Computed values

DFT-PBEsol gives Ga2BiLuO6 (P4/mmm) a shear modulus (Hill average) of 99.43 GPa, a Young's modulus (Hill average) of 255.3 GPa, an elastic constant C11 of 335.9 GPa, an elastic constant C12 of 130.9 GPa and an elastic constant C13 of 125.5 GPa. rev-vdW-DF2 predicts that TiSeTe (R3m) (keeping the MoSeTe lattice) has a density of states within about 0.2 eV of the Fermi level of 0.807 states/eV per atom and a mean Fermi velocity of 2.553 10⁵ m/s. DFT-PBEsol predicts that PbHfO3 (P4mm) (+1.6% uniaxial strain along [001], other dimensions held) has a mean distance to the nearest neighbour of 2.132 Å, a shortest distance from O to its first shell of neighbours of 1.977 Å and a longest distance from O to its first shell of neighbours of 2.269 Å. DFT-PBEsol predicts that Ag6Mo (Fm-3m) has a density of 9.489 g/cm³, a mean distance to the nearest neighbour of 2.843 Å, a lattice constant a of 8.043 Å and a mean distance from the Ag site to its 10 nearest neighbours of 2.843 Å. MACE-MPA-0 (machine-learned potential) predicts that Fe2LaSrO6 (P4/mmm) (+1% [001] uniaxial strain) has a volume of 12.3 Å³/atom. DFT-PBEsol gives V2YLaO6 (P-3m1) a volume of 13.0 Å³/atom. rev-vdW-DF2 gives SnO (Cmc21) a lattice constant a of 4.599 Å, a lattice constant b of 5.159 Å, a lattice constant c of 12.14 Å, a density of 6.214 g/cm³ and a mean distance to the nearest neighbour of 2.162 Å. When it is measured, a = 5, b = 5.72, c = 11.12 Å (diffraction, on the paper's own axes). When SnO (tP4, P4/nmm) is measured, the density is 6.45 g/cm³. DFT-PBE gives In3Lu (Pm-3m) a mean distance to the nearest neighbour of 3.261 Å, a lattice constant a of 4.612 Å and a mean distance from the In site to its 12 nearest neighbours of 3.261 Å. Measurements on it find a = 4.553 Å (diffraction). PET-OMat-S (machine-learned potential) gives Ta4Pb3Ba3S16 (C2/m) an energy of formation of -1.09 eV/atom. MACE-MPA-0+D3(BJ) (machine-learned potential) gives NiHfGe (F-43m) (under biaxial strain of +1% in the (001) plane) (remark: without LO-TO splitting) a top optical phonon of 227 cm-1. PET-OMAD-S (machine-learned potential) predicts that PbSi7C4Ge4 (P3m1) has an energy of formation of 0.24 eV/atom. DFT-r2SCAN predicts that scandium tantalate (Pc) (under biaxial strain of +1% in the (010) plane) has a volume of 11.1 Å³/atom.